Computed values

Within hybrid DFT (HSE06), ordered NiCoSi0.75Ge0.25 (Pm, No. 6) is found to have a V/N of 10.6 Å³ per atom.
AuIn3 (Pmmn) was studied in DFT (r2SCAN), where its V/N equals 23.6 Å³ per atom.
Within DFT (LDA), boron nitride (Fmm2, No. 42) is found to have a V/N of 8.6 Å³ per atom. Measurements on BN (F-43m) find a volume of 5.91 Å³/atom (diffraction).
Within DFT (r2SCAN), MgAg3Ga3 (R-3, No. 148) is found to have a V/N of 19.1 Å³ per atom.
Ag2TcBr6 (R-3, No. 148) was studied in optB88-vdW, where its V/N equals 26.7 Å³ per atom.
Nb2CoIrPb2 (P-4m2, No. 115) was studied in HISS, where its V/N equals 19.0 Å³ per atom.
Ru2RhNi2Al5 (P4mm) was studied in DFT (r2SCAN), where its V/N equals 12.7 Å³ per atom.
TlAu3O6 (C2/m, No. 12) was studied in DFT (LDA), where its V/N equals 13.7 Å³ per atom.
La4Ag3Au (P4/mmm, No. 123) was studied in PET-OMat-S (machine-learned potential), where its V/N equals 27.9 Å³ per atom.
Ba5SrZrO8 (Immm, No. 71) was studied in hybrid DFT (HSE06), where its V/N equals 20.1 Å³ per atom.
Within DFT (LDA), CaGe2O5 (P-1) is found to have a V/N of 11.1 Å³ per atom. In the lab, CaGe2O5 (P-1) shows a volume of 11.35 Å³/atom (diffraction).
Within vdW-DF3-opt1, Cs4CuAg3O4 (Fmm2, No. 42) is found to have a V/N of 25.3 Å³ per atom.
Within N12, CaZnSi2N4 (I-4, No. 82) is found to have a V/N of 11.0 Å³ per atom.
Within DFT (r2SCAN), RuP3 (P-1, No. 2) is found to have a V/N of 15.3 Å³ per atom.
Ti4CoNiAl5 (Pm, No. 6) was studied in rVV10, where its V/N equals 15.6 Å³ per atom.
Within DFT (r2SCAN), YbAuIn (P-62m, No. 189) is found to have a V/N of 22.9 Å³ per atom. In the lab, YbAuIn (P-62m) shows a volume of 23.02 Å³/atom (diffraction).